DFT results

1. Sb2Se3 (Pnma): PBE+D3(BJ) lattice constant a 11.68 Å, lattice constant b 3.987 Å, lattice constant c 11.32 Å, density 6.052 g/cm³, mean distance to the nearest neighbour 2.691 Å, mean distance from Se to its nearest neighbour 2.698 Å [lab value: a = 11.77, b = 3.962, c = 11.62 Å (diffraction, on the paper's own axes), density 5.81 g/cm³ (orthorhombic)]
2. TaWMo(010) surface (No. 42), slab thickness = 9.2 Å: PBE work function 4.6 eV